DFT results

Within DFT-LDA, scandium aluminate perovskite(001) surface (9.9 Å thick layer) is found to have a computed band-gap energy of 3.47 eV.
When bulk CaO (NaCl type, Fm-3m) is measured, the band gap is 7.0 eV (approximate value). Within PBE0@PBE, the (110) surface plane of quicklime (CaO) (10.2 Å thick layer) is found to have a computed band-gap energy of 4.34 eV.
In2AlSbAs2(11-20) surface in P3m1 (6.6 Å thick layer) was studied in PBE+D3(BJ), where its computed band-gap energy equals 0.51 eV.
In experiments on bulk Sr (Fm-3m), the band gap is 0 eV (a metal, no gap). Within r²SCAN+D3(BJ), fcc strontium(001) surface (18.0 Å thick layer) is found to have a computed band-gap energy of 0.00 eV.
Experiment gives BN (P-6m2) an optical gap of 5.83 eV (film, 1 layer, UV-vis absorption). A 2D sheet of boron nitride (BN) in P-6m2 (1L nanosheet) was studied in HSE06 hybrid DFT, where its computed band-gap energy equals 5.66 eV.
Zr4C3N in Pm-3m was studied in DFT (PBEsol), where its computed band-gap energy equals 0.00 eV.
The (11-20) surface of Cd2AsCl in R3m (8.8 Å film) was studied in HSE06 hybrid DFT, where its computed band-gap energy equals 1.57 eV.
Within PBE+D3, ordered Mg0.8Cd0.2O(010) surface in Immm (8.8 Å thick layer) is found to have a computed band-gap energy of 2.16 eV.
In experiments on ZnTe (P63mc), the band gap is 2.3 eV (nanostructure, micro-photoluminescence of single nanowires at room temperature). Within PBE+D3(BJ), hexagonal zinc telluride(10-10) surface in P63mc (14.8 Å thick layer) is found to have a computed band-gap energy of 1.62 eV.
A 2D sheet of TiSnSe4 in P2/m (4 layers thick) was studied in r2SCAN meta-GGA, where its computed band-gap energy equals 0.00 eV.
cesium lead trichloride (CsPbCl3) in Amm2 was studied in HSE06@PBE, where its computed band-gap energy equals 3.08 eV.
Within HSE06 hybrid DFT, BiSbTe3 in C2/m is found to have a computed band-gap energy of 0.34 eV.
In the lab, InSb (F-43m) shows a band gap of 0.18 eV (cubic, 300 K). indium(III) antimonide (InSb) was studied in PBEsol+D3(BJ), where its computed band-gap energy equals 0.00 eV.
In the lab, RuSi (P213) shows a band gap of 0.26 eV (electrical transport). Within DFT (PBEsol), FeSi-type ruthenium monosilicide in P213 is found to have a computed band-gap energy of 0.22 eV.
MgCd2ZnS4(11-20) surface in P3m1 (8.0 Å thick layer) was studied in HSE06@PBE, where its computed band-gap energy equals 3.28 eV.
In experiments on bulk ScCuO2 (phase not stated), the optical gap is 3.3 eV. Within HSEsol, 2H-ScCuO2(11-20) surface (6.4 Å thick layer) is found to have a computed band-gap energy of 3.48 eV.